Simulation summary

DD-RSH-CAM with spin-orbit coupling run on cubic perovskite caesium lead fluoride finished: calculated band-gap energy = 4.57 eV
r2SCAN run on 12R-BaFeO₃ (remark: the magnetic order is undecided) finished: magnetic moment = 0.30 μB/atom; vs experimental value: BaFeO3 (cubic perovskite, Pm-3m): saturation moment per atom 0.7 μB (powder, in a saturating field, magnetisation)
r²SCAN with spin-orbit coupling run on K₃LuI₆ (space group C2, No. 5) finished: VBM spin splitting (r2SCAN) = 0.000 meV, Rashba spin-orbit coupling strength at the top of the valence band in r2SCAN = 0.02 eV Å, r2SCAN spin splitting at the conduction band minimum = 0.000 meV, α_R (CBM, r2SCAN) = 0.01 eV Å, ΔE_valley (VBM, r2SCAN) = 0.000 meV
r²SCAN+rVV10 run on ThZrI8 (space group I-4) finished: calculated band-gap energy = 1.23 eV
r2SCAN run on NbV₂Al (space group Fm3̄m, No. 225) finished: calculated band-gap energy = 0.75 eV
r²SCAN+rVV10 run on KInSn₂S₆ (space group Cmcm, No. 63) finished: calculated band-gap energy = 1.99 eV; vs experimental value: KInSn2S6 (trigonal, R-3m): band gap 2.17 eV
r2SCAN run on Li₄Cu₂NiO₅ (space group Pmmm, No. 47) finished: E_form = -1.45 eV atom⁻¹
r²SCAN0 run on GaPSO7 (space group R3) finished: magnetic moment = 0.00 μB/atom
r²SCAN+U run on Be₂MoI₂Cl₅ (space group Pma2, No. 28) finished: E_form = -1.24 eV atom⁻¹
r²SCAN+rVV10 run on LiSbSe₂ (space group P3̄m1, No. 164) finished: E_form = -0.68 eV atom⁻¹
r2SCAN run on CsNaRuO₃ (space group Cmcm, No. 63) finished: mass per unit volume = 5.24 g/cm^3, energy relative to competing phases = 97 meV/atom, cohesive energy E_c = 4.14 eV atom⁻¹
PBE run on KAlS₂ (space group I4̄m2, No. 119) finished: E_form = -1.23 eV atom⁻¹
r2SCAN run on HgInAlTe₄ (space group I4̄, No. 82) finished: mass per unit volume = 5.88 g/cm^3, energy relative to competing phases = -2 meV/atom, cohesive energy E_c = 2.67 eV atom⁻¹
r²SCAN+rVV10 run on MgMn₄Te₅ (space group Cmcm, No. 63) finished: magnetic moment = 0.00 μB/atom
r2SCAN run on Tl₃FeO₆ (space group Ia3̄, No. 206) finished: mass per unit volume = 9.30 g/cm^3, energy relative to competing phases = 59 meV/atom, cohesive energy E_c = 3.75 eV atom⁻¹
r2SCAN run on Hf₅Ga₄Pb (space group Cmcm, No. 63) finished: E_form = -0.45 eV atom⁻¹